DFT results

Calculations on Ta<sub>3</sub>Al (Cmcm) with PET-OMAD-S (machine-learned potential) yield a volume of 17 Å³/atom. Calculations on Zr<sub>2</sub>C (P-3m1) with SCAN+rVV10 yield a volume of 17 Å³/atom. Calculations on α-Ta2C (P-3m1) with r2SCAN yield a volume of 14 Å³/atom. Experiment gives it a volume of 13.77 Å³/atom (293 K, diffraction). Calculations on Fe<sub>3</sub>N (P6<sub>3</sub>22) with r2SCAN (remark: doubtful) yield a volume of 10 Å³/atom. Measurements on it find a volume of 10.58 Å³/atom (diffraction). With PBEsol, we obtain for Cu<sub>2</sub>AuGaSe<sub>4</sub> (I-42m) a volume of 22 Å³/atom. Calculations on Ca<sub>4</sub>CdSnPb (R3m) (periodic 1/1 multilayer) with MACE-MPA-0 (machine-learned potential) yield a volume of 32 Å³/atom. With PET-OMat-S (machine-learned potential), we obtain for Mn2FeNi (Cmmm) a volume of 11 Å³/atom. With HSE06, we obtain for YBiO<sub>3</sub> (P3m1) (periodic 1/1 multilayer) a volume of 14 Å³/atom. Calculations on Li<sub>2</sub>GeTe<sub>3</sub> (Imm2) with PET-OMAD-S+D3(BJ) (machine-learned potential) yield a volume of 28 Å³/atom. Calculations on cubic Laves phase LaAl2 (Fd-3m) with r2SCAN yield a volume of 22 Å³/atom. Calculations on La<sub>2</sub>Pd<sub>4</sub>Sb<sub>2</sub>AsP (P-4m2) (periodic 1/1 multilayer) with r2SCAN yield a volume of 21 Å³/atom. With PBEsol, we obtain for LiPd<sub>4</sub>In (F-43m) a volume of 17 Å³/atom. With PBEsol, we obtain for Cr (Im-3m) a volume of 11 Å³/atom. In the lab, it shows a volume of 11.99 Å³/atom (diffraction). Calculations on Ba<sub>2</sub>HgSn (P4/mmm) with PBEsol yield a volume of 36 Å³/atom. Calculations on ZrTiO<sub>4</sub> (P2<sub>1</sub>/m) (periodic 4/4 multilayer) with MACE-MPA-0 (machine-learned potential) yield a volume of 14 Å³/atom. With MACE-MPA-0 (machine-learned potential), we obtain for Lu<sub>3</sub>PbC (Pm-3m) a volume of 22 Å³/atom. With PBEsol, we obtain for PbSiGe<sub>6</sub>C<sub>2</sub> (Imm2) (periodic 1/1 multilayer) a volume of 18 Å³/atom. With SevenNet-l3i5 (machine-learned potential), we obtain for Ti<sub>2</sub>PdIrSiGe (P2<sub>1</sub>) (periodic 2/2 multilayer) a volume of 15 Å³/atom. Calculations on LaAuInGa2 (Imm2) with r2SCAN yield a volume of 22 Å³/atom. Calculations on CsKNbVN<sub>4</sub> (Pmm2) (periodic 2/2 multilayer) with PBEsol yield a volume of 19 Å³/atom. Calculations on wolframite-type MnMoO<sub>4</sub> with SevenNet-0 (machine-learned potential) (remark: not the ground state) yield a volume of 12 Å³/atom. Measurements on MnMoO4 (C2/m) find a volume of 14.23 Å³/atom (diffraction). With r2SCAN, we obtain for SiGeO4 (P2221) (2 + 2 superlattice) a volume of 15 Å³/atom. Calculations on TiNbNi<sub>2</sub>Cu<sub>2</sub> (P-3m1) with PBEsol yield a volume of 13 Å³/atom. Calculations on CaMgPb<sub>2</sub>P<sub>4</sub> (I-4) (periodic 3/3 multilayer) with PBEsol yield a volume of 28 Å³/atom.